Calculated properties

With HSE, we obtain for tetragonal Cu₈Ni (I4/mmm, #139) a calculated bandgap energy of 0.00 eV. With LDA, we obtain for the (110) surface of Hf2MnIn (P4/mmm) (8.9 Å film) a calculated bandgap energy of 0.00 eV. Calculations on tetragonal ZnRaPF(100) (P4/nmm, #129) (8.3 Å film) with r²SCAN yield an ionization potential (IP) of 3.68 eV. As measured, Al3Co20B6 (Fm-3m) has an ordered moment of 0.6 μB (for Co, thermomagnetic measurement). Calculations on Cr23C6-type Al₃Co₂₀B₆ with PBEsol+SOC yield a DOS within ~0.4 eV of E_F of 1.100 states/eV per atom, a largest on-site spin moment of 1.106 μ_B and a largest magnitude of the atomic orbital moment μ_L of 0.051 μ_B. With PBEsol+D3, we obtain for K2CaMgAs2 (P-4m2) a calculated largest eigenvalue gap in the neighborhood of the Fermi level of 1.168 eV and a calculated energy separation between the highest filled and lowest empty states of 1.168 eV. Calculations on the neutral aluminum vacancy (Vac_Al) in orthorhombic AlCr₂VB₄ (Pmmm, #47) (32-atom cell) with PBEsol+DMFT yield a largest screened d-shell local moment in the paramagnetic phase of 0.309 μ_B and a largest instantaneous d-shell magnetic moment of 1.938 μ_B. With r2SCAN+SOC, we obtain for the (10-11) surface of La4InGa2 (R-3m) (13.4 Å film) a surface energy of 0.86 J m⁻². With r²SCAN, we obtain for tantalum-site tungsten (W_Ta) in orthorhombic SbTaO₄ (Pnna, #52) (1 in 8) a net spin magnetization integrated over the cell of 1 μ_B. With r²SCAN, we obtain for trigonal Cu₃Ni₄Co (P3m1, #156) a bulk modulus B of 189 GPa. With r²SCAN, we obtain for triclinic Ga₅Sc₇Ge₆O₃₀ (P1, #1) a volume of 12.0 Å³/atom. Calculations on the neutral bismuth vacancy (V_Bi) in rhombohedral BiCo₂MgO₆ (R3, #146) (40-atom cell) with r2SCAN+rVV10 yield a DOS within ~0.4 eV of E_F of 0.257 states/eV per atom, a spin polarisation near the Fermi level of -39.00 %, a net spin magnetization integrated over the cell of 1.518 μ_B and a largest on-site spin moment of 0.210 μ_B. Calculations on In3GaSe2S2 (Pm) with r2SCAN+D3(BJ) yield a volume of 26.7 Å³/atom. Calculations on an isolated sheet of monoclinic SnHf₂Se₆ (C2/m, #12) (1 layer) with HSE06+D3 yield a calculated direct band gap of 1.762 eV. In experiments on bulk SnCaO3 (R-3), the band gap is 4.4 eV (powder, optical absorption). With BLYP, we obtain for ilmenite-type SnCaO₃(112̄0) (11.0 Å film) a calculated bandgap energy of 2.41 eV. With GGA-PBEsol, we obtain for a neutral Sc-on-Zn antisite in ScZn2Ga (P4/mmm) (32-atom cell, from the pure elements) a defect formation enthalpy ΔH_f of 0.22 eV. Calculations on the (010) surface of Ta5Ru (Cmmm) (13.7 Å film) with vdW-DF2 (remark: doubtful: it includes the strain energy of another functional's geometry) yield a surface energy of 2.25 J m⁻². Calculations on monoclinic GaInYN₃(001) (P2₁, #4) (10.6 Å film) with HSE yield an electron affinity of 1.95 eV. With r²SCAN, we obtain for a (001) film of BaSr (about 10 Å thick, with Eu for the outermost Sr) a magnetic moment per atom of 1.81 Bohr magnetons per atom. With r²SCAN, we obtain for an Ag-for-Be substitution in B3 BeSe (1-in-27 replacement) (remark: doubtful) a net spin magnetization integrated over the cell of 0.250 μ_B and a largest on-site spin moment of 0.039 μ_B. Calculations on barium-site scandium (Sc_Ba) in rhombohedral RuLaBa₂O₆ (R3̄, #148) (1 in 6) with GGA-PBEsol (remark: not the ground state) yield a net spin magnetization integrated over the cell of 8 μ_B and a largest on-site spin moment of 1.517 μ_B. With r2SCAN+D3(BJ), we obtain for the neutral gallium vacancy (V_Ga) in rhombohedral GaGeSe (R3̄m, #166) (24-atom cell, from the pure elements) a defect formation enthalpy ΔH_f of 2.73 eV. Calculations on monoclinic PdPtHf₂Ge₂ (Cm, #8) with HSE yield a calculated bandgap energy of 1.17 eV. With r2SCAN+rVV10, we obtain for orthorhombic ordered Ga₀.₂Al₀.₈N (Immm, #71) a calculated bandgap energy of 3.82 eV. With r²SCAN, we obtain for a neutral Ti vacancy (next to 1 C and 5 N) in Ti4CrCN4 (C2/m) (30-atom cell, from the pure elements) (remark: not the ground state) a defect formation enthalpy ΔH_f of 3.87 eV. Calculations on N substituting for S (6-fold site) in CsUCuS3 (Cmcm) (1 in 18) with GGA-PBEsol yield a unit-cell parameter a of 3.878 Å, a lattice constant b of 15.19 Å, a lattice constant c of 10.11 Å, a mean distance between the dopant and the closest atom of 1.990 Å and a ΔV/V (per-atom volumes) of -0.814 %. With r²SCAN, we obtain for the neutral zinc vacancy (V_Zn) (10-fold site) in monoclinic Zn₃Ag₉Sr (C2/m, #12) (26-atom cell) an average outward relaxation of the first-neighbor shell around the defect of -0.037 Å and a maximum atomic displacement in the host lattice of 0.073 Å. Calculations on rhombohedral Fe₂Sb₃(101̄1) (R3̄c, #167) (10.4 Å film) with HSE (remark: doubtful: it includes the strain energy of another functional's geometry) yield a surface energy of 0.32 J m⁻². Calculations on orthorhombic AgBaSi(100) (Immm, #71) (6.7 Å film) with HISS yield a work function of 3.25 eV. With rev-vdW-DF2, we obtain for indium-site aluminum (Al_In) in tetragonal InCu₂BaS₄ (I4̄2m, #121) (1 in 4) (remark: doubtful: it includes the strain energy of another functional's geometry) a substitution energy of -1.53 eV. With BLYP, we obtain for hexagonal TaB₂(112̄0) (6.2 Å film) (remark: doubtful: it includes the strain energy of another functional's geometry) a surface energy of 1.48 J m⁻². With LDA, we obtain for orthorhombic Ba₂Si₃ (Cmcm, #63) (remark: doubtful: it includes the strain energy of another functional's geometry) a formation energy of -0.53 eV per atom. With r²SCAN, we obtain for orthorhombic SnGa₂Sc₅ (Fmmm, #69) a unit-cell parameter a of 10.39 Å, a lattice constant b of 10.39 Å and a lattice constant c of 12.83 Å.